With PBEsol, we obtain for tetragonal ordered Mg₀.₇₅Zn₀.₂₅S (P4/mmm) (under 6 GPa) a volume of 15.9 Å³ per atom.
Calculations on orthorhombic Cd₂HgS₃ (Imm2) (-0.75% (001) biaxial strain) with MACE-MPA-0+D3(BJ) (machine-learned potential) yield a volume of 25.5 Å³ per atom.
With Vashishta (force field), we obtain for trigonal silicon carbide (P3m1) a volume of 10.3 Å³ per atom. Experiment gives SiC (24-layer polytype, R3m) a volume of 10.37 Å³/atom (diffraction).
Calculations on orthorhombic HfTi₂VS₈ (Pmmm) (+2% (100) biaxial strain) with SevenNet-0 (machine-learned potential) yield a volume of 20.7 Å³ per atom.
Calculations on Sc2TiO5 (Cmc21) with PBE yield a volume of 12.8 Å³ per atom.
With PBEsol, we obtain for tetragonal PbGe₃ (P-4m2) a volume of 27.0 Å³ per atom.
With PBE, we obtain for hexagonal Cs₅LiSe₃ (P-62m) (under 2 GPa) a volume of 39.5 Å³ per atom.
Calculations on K3Na2Br5 (I4/mmm) with r2SCAN yield a volume of 32.5 Å³ per atom.